Simulation summary

According to r²SCAN, SrScAg2 (space group P4/mmm) has a ρ<sub>0λ</sub> along c of 14.02 10⁻¹⁶ Ω m².
According to GGA-PBEsol, AuSn (space group Fddd) has an average volume per atom of 21.9 Å³ per atom. Experimentally, AuSn (P63/mmc) has a volume of 22.35 Å³/atom (diffraction).
According to r²SCAN, calcium rhodium lithium nitride (Ca<sub>2</sub>RhLiN) (space group P4/mmm, No. 123) (on the lattice of Ca2RhAgN) has a density of states within about 0.2 eV of the Fermi energy of 0.490 states/eV per atom, a free-carrier plasma energy averaged over all directions of 4.132 eV, a Drude ħω_p (ab-plane component) of 2.622 eV, a free-carrier plasma energy in the c direction of 6.120 eV, an orientationally averaged ρλ figure of merit of 15.04 10⁻¹⁶ Ω m² and a resistivity–mean free path product in the basal plane of 33.30 10⁻¹⁶ Ω m².
According to r²SCAN, La<sub>2</sub>PdCu intermetallic (space group Amm2, No. 38) has an average volume per atom of 25.5 Å³ per atom.
According to r²SCAN, zirconium gold boride (Zr<sub>2</sub>AuB<sub>2</sub>) (space group Cmmm, No. 65) (on the lattice of Ti2AuB2) has a λ of 0.360 and an average distance an electron travels between collisions at 300 K of 11.53 nm.
At the HSE level, TiIrRhAl intermetallic (space group I-4m2, No. 119) shows a computed band-gap energy of 0.00 eV.
At the GGA-PBEsol level, VPd intermetallic (space group Pmma, No. 51) (-0.75% uniaxial strain along [100]) (remark: without LO-TO splitting) shows a maximum zone-center phonon frequency (no LO-TO splitting) of 251 1/cm.
According to r²SCAN, SrSiF6 (space group R-3) has a density of 3.481 g/cm³, an average nearest-neighbor distance ⟨d<sub>NN</sub>⟩ of 1.788 angstrom, a cell parameter a of 5.161 angstrom, a cell length c of 14.25 angstrom and a mean Sr-site bond distance (CN = 6) of 2.450 angstrom.